Simulation summary

compound & space group & case & theory & remark & result & experimental value \\
\hline
A15 Nb3Si & Pm-3n & +1.6% uniaxial strain along [001] & DFT (PBEsol) & - & volume 16.3 Å³ per atom & unstrained Nb3Si (Pm-3m): volume = 18.79 Å³/atom (diffraction) \\
Fe3LaSr2O9 & P-3m1 & +1% biaxial strain in the (0001) plane & hybrid DFT (HSE06) & - & largest spin moment on one atom 3.898 μB & unstrained Fe3LaSr2O9 (P-3c1): ordered moment = 2.53 μB (for Fe, 5 K, neutron powder diffraction) \\
InZn2SrGe & I4mm & - & PET-OMAD-S (machine-learned potential) & without LO-TO splitting & top optical phonon 191 cm⁻¹ & - \\
PtCoFe & P63/mmc & at 6 GPa & MACE-MPA-0 (machine-learned potential) & - & volume 12.7 Å³ per atom & - \\
fergusonite lutetium orthotantalate & C2/c & +0.5% biaxial strain in the (001) plane & DFT (PBEsol) & - & theoretical band gap 3.92 eV & - \\
In7Te & Fm-3m & +0.75% uniaxial strain along [110] & MACE-MPA-0 (machine-learned potential) & - & energy relative to the unstrained cell 0.054 meV/atom; uniaxial stress, positive in tension 0.074 GPa & - \\
PbFCl-type bismuth(III) oxybromide & - & -3% biaxial strain in the (001) plane & mTASK & - & mean electron mass 0.38 electron masses & - \\
CoRh5 & P4/mmm & - & DFT (r2SCAN) & doubtful & theoretical band gap 0.00 eV & - \\
Pt5Mo & P-62m & - & r2SCAN-L & - & energy of formation -0.16 eV per atom & - \\
Ga2In4Sb3As3 & P-4m2 & - & PET-MAD-S 1.6 (machine-learned potential) & - & volume 29.6 Å³ per atom & - \\
PbTlSbBr6 & P312 & - & PET-OMAD-S (machine-learned potential) & without LO-TO splitting & top optical phonon 146 cm⁻¹ & - \\
NbAlPb2O6 & Fm-3m & - & hybrid DFT (HSE06) & - & bulk modulus 190 GPa & - \\
VNiSi & P-62m & - & SOGGA & not the ground state & density of states within about 0.2 eV of the Fermi level 0.953 states/eV per atom; spin polarisation near the Fermi level 16.44 %; largest spin moment on one atom 0.397 μB; energy relative to the Pnma structure 38.39 meV/atom & - \\
antimonyl bromide (SbOBr) & P4/nmm & - & LDA (VWN) & - & mean electron mass 0.35 electron masses & - \\
C28H22O2S4 & P21/c & - & r2SCAN+D3(BJ) & without LO-TO splitting & top optical phonon 3240 cm⁻¹ & - \\
MoNb2N3 & I4/mmm & - & BLYP & doubtful: it includes the strain energy of another functional's geometry & energy of formation -0.55 eV per atom & - \\
C28H26N4S4 & P-1 & at 3 GPa & r2SCAN+D3(BJ) & without LO-TO splitting & top optical phonon 3143 cm⁻¹ & - \\
indium(II) selenide (InSe) & I4/mmm & +0.5% biaxial strain in the (001) plane & DFT (PBEsol) & - & density of states within about 0.2 eV of the Fermi level 0.155 states/eV per atom; mean Fermi velocity 5.010 10⁵ m/s; energy relative to the unstrained cell 0.408 meV/atom; mean in-plane stress, positive in tension 0.603 GPa & - \\
Au2AgCsSe2 & C2/m & -0.8% biaxial strain in the (001) plane & hybrid DFT (HSE06) & - & longest distance from Ag to its first shell of neighbours 2.532 Å; strain normal to the (001) plane 1.352 % & - \\
CoRh2Nb & Ama2 & - & DFT (PBEsol) & without LO-TO splitting & top optical phonon 268 cm⁻¹ & - \\
PdCo3 & P63/mmc & spins ferromagnetic & MS2 & - & net moment 1.47 μB per atom & - \\
YbTlSe2 & P63/mmc & - & DFT (r2SCAN) & - & elastic constant C33 83.13 GPa; elastic constant C44 23.58 GPa; Poisson's ratio (Hill average) 0.265; longitudinal speed of sound in a polycrystal 3.164 km/s; transverse speed of sound in a polycrystal 1.790 km/s; elastic Debye temperature 194.9 K & - \\
CuMgSb2 & P4/nmm & - & PET-OMat-S (machine-learned potential) & - & volume 21.9 Å³ per atom & - \\
NiSr2O3F & P4/nmm & - & DFT (LDA) & doubtful: it includes the strain energy of another functional's geometry & energy of formation -2.76 eV per atom & - \\
niobium hemicarbide (Nb2C) & Pnnm & - & DFT (r2SCAN) & - & energy of formation -0.63 eV per atom & Nb2C (α, orthorhombic): formation enthalpy = -186.3 kJ/mol \\
MgNiPt3S5O3 & Cm & - & PET-OMat-S (machine-learned potential) & - & lowest optical phonon at the zone centre (negative if imaginary) 106.3 cm⁻¹ & - \\
HgS & Pnma & - & r2SCAN+D3(BJ) & - & hole mass (harmonic mean over directions) 0.764 m_e & - \\
IrZr6Sb2 & P-62m & -2.4% biaxial strain in the (0001) plane & DFT (r2SCAN) & - & volume 21.4 Å³ per atom & - \\
SnTa2MoSe8 & P2/m & - & rev-vdW-DF2 & - & density of states within about 0.4 eV of the Fermi level 0.314 states/eV per atom & - \\
GeIn4STe6 & P-3m1 & -2% biaxial strain in the (0001) plane & rev-vdW-DF2 & - & theoretical band gap 0.00 eV & - \\
AgCu8 & R-3 & - & EAM (force field) & - & energy relative to the P-31m structure -0.22 meV/atom & - \\
Ni2Co3 & P4/mmm & +1.5% biaxial strain in the (110) plane & HSE03 & - & net moment 1.42 μB per atom & unstrained Co0.6Ni0.4 (alloy, Fm-3m): saturation moment per atom = 1.33 μB \\